First-principles data

compound, space group, case, functional, remark, result, measured
Si₂N₂O, "Cmc2₁, #36", -1.2% uniaxial deformation along [100], LDA, -, lattice parameter along the a axis 8.780 Å; unit-cell parameter b 5.515 Å; unit-cell edge length c 4.851 Å; D_calc 2.833 g/cm^3; average nearest-neighbour interatomic distance 1.659 Å; minimum first-shell distance around Si 1.621 Å, "Si2N2O (Cmc21): a = 8.843, b = 5.473, c = 4.835 Å (on the paper's own axes); unstrained Si2N2O (Cmc21): density = 2.8 g/cm³ (theoretical (fully dense) density)"
BiLi, "P4/mmm, #123", -, PBEsol, -, atomic volume 23.1 Å3/atom, -
CuIr, "P1̄, #2", -, PET-OMAD-S (machine-learned potential), without LO-TO splitting, highest optical phonon frequency at Γ 322 cm-1, -
ordered SnS₁.₂₅Se₀.₇₅, "P3m1, #156", -, MACE-MPA-0+D3(BJ) (machine-learned potential), -, incompressibility 36 GPa, -
zinc-blende InP, F-43m, -, GLLB-SC, -, theoretical VBM–CBM gap 1.47 eV, "band gap = 1.34 eV (zincblende, 300 K, direct)"
SnHfO4, I41/a, -, PBEsol, -, theoretical min. direct gap 3.090 eV, -
hexagonal GeSb4Te7, P-3m1, -, HSE06@PBE, "doubtful: the step to a band edge, which was taken from another method's bands, may not hold here", theoretical VBM–CBM gap 0.24 eV, "GeSb4Te7 (amorphous): optical gap = 0.5 eV (film, optical transmission)"
TlAgTe, "Pnma, #62", -, PBE, doubtful, hole effective mass mh* harmonically averaged over directions 0.559 m_e, -
Sn₂CGe, "P3m1, #156", -1% uniaxial deformation along [0001], PBE, -, lattice parameter along the a axis 3.962 Å; unit-cell edge length c 6.645 Å; D_calc 5.918 g/cm^3; average nearest-neighbour interatomic distance 2.344 Å; minimum first-shell distance around Ge 2.565 Å; maximum first-shell bond length around germanium 2.668 Å, -
ZnAu₇, "P2/m, #10", -0.75% uniaxial deformation along [010], PBEsol, -, lattice parameter along the a axis 4.943 Å; unit-cell parameter b 2.898 Å; unit-cell edge length c 9.470 Å; D_calc 18.01 g/cm^3; average nearest-neighbour interatomic distance 2.803 Å; minimum first-shell distance around Zn 2.742 Å, -
spinel VMg₂O₄, -, spin-restricted, revPBE, -, theoretical VBM–CBM gap 0.00 eV, -
CaCu5-type LaCo5, P6/mmm, +1% biaxial strain in the (0001) plane, PBE, -, lattice parameter along the a axis 5.086 Å; unit-cell edge length c 3.917 Å; D_calc 8.205 g/cm^3; average nearest-neighbour interatomic distance 2.529 Å; minimum first-shell distance around Co 2.448 Å; maximum first-shell bond length around cobalt 2.543 Å, "unstrained LaCo5 (P6/mmm): a = 5.11, c = 3.97 Å, density = 8.03 g/cm³ (approximate)"
VZrTi2N4, C2/m, -, SevenNet-l3i5 (machine-learned potential), -, ΔEf -1.53 eV per atom, -
TaHfGe₂, "P4/mmm, #123", -, MACE-MPA-0 (machine-learned potential), -, incompressibility 132 GPa, -
ordered Ga₀.₅Al₀.₅P, "Cm, #8", "(010) biaxial strain, ε = +1%", PBE, -, atomic volume 21.2 Å3/atom, -
AlGaYN₃, "Imm2, #44", -, MACE-MPA-0 (machine-learned potential), -, minimum optical phonon frequency ω_min at the Γ point (imaginary modes negative) -277.4 cm-1, -
ordered Sn₀.₅Ge₀.₅O₂, "Cmmm, #65", at 7.5 GPa, rev-vdW-DF2, -, atomic volume 10.8 Å3/atom, -
NbTaLi₂O₆, "R3̄, #148", "(0001) biaxial strain, ε = +2.4%", PBEsol0, -, theoretical min. direct gap 5.005 eV, -
ZnSnSeTe, "P4/mmm, #123", -, PET-MAD-S 1.6 (machine-learned potential), -, incompressibility 53 GPa, -
ordered GaTe₀.₅Se₀.₅, "P3m1, #156", -, r²SCAN+D3(BJ), doubtful: it includes the strain energy of another functional's geometry, ΔEf -0.52 eV per atom, -
ZnCd₃S₂Se₂, "R3m, #160", "(112̄0) biaxial strain, ε = -1.5%", PBEsol, -, lattice parameter along the a axis 4.087 Å; unit-cell edge length c 40.26 Å; D_calc 5.263 g/cm^3; average nearest-neighbour interatomic distance 2.474 Å; minimum first-shell distance around Se 2.584 Å; maximum first-shell bond length around selenium 2.605 Å, -
Fe₃Y, "R3̄m, #166", "(0001) biaxial strain, ε = -2.4%", r2SCAN, -, net magnetic moment μ 1.61 μB per atom, unstrained Fe3Y (R-3m): saturation moment per atom = 1.31 μB
rocksalt HfN, "Fm3̄m, #225", -, PBE, -, atomic volume 11.8 Å3/atom, volume = 11.53 Å³/atom (diffraction)
Ga₄NiFeLa₂, "Amm2, #38", -, vdW-DF-C09, doubtful: it includes the strain energy of another functional's geometry, ΔEf -0.50 eV per atom, -
PdPb2, I4/mcm, -1% biaxial strain in the (001) plane, r2SCAN, -, (001) out-of-plane strain 1.112 %, -
Mg2Co3Ni3C2, Pmmm, -, PBEsol, -, electronic DOS in a window of about ±0.2 eV centered on the Fermi energy 0.549 states/eV per atom, -
simple cubic Bi, Pm-3m, at 0.5 GPa, PBE, -, C44 5.06 GPa, -
SnZrS₄, "P3̄m1, #164", -, PBE+D3(BJ), -, atomic volume 22.2 Å3/atom, -
VTi₄N₅, "R3̄m, #166", "(112̄0) biaxial strain, ε = +2.25%", LDA, -, electronic DOS in a window of about ±0.2 eV centered on the Fermi energy 0.495 states/eV per atom, -
Hf2TiS6, C2/m, +2% biaxial strain in the (001) plane, LAK, -, theoretical min. direct gap 0.909 eV, -
AlN, F-43m, "+2% biaxial strain in the (111) plane, other dimensions held", PBE0, -, theoretical min. direct gap 5.548 eV, "AlN (F-43m): smallest direct gap = 5.93 eV (film, spectroscopic ellipsometry)"
Ge7Si, C2/m, "+1% biaxial strain in the (001) plane, other dimensions held", HSE06@PBE, -, theoretical VBM–CBM gap 0.69 eV, -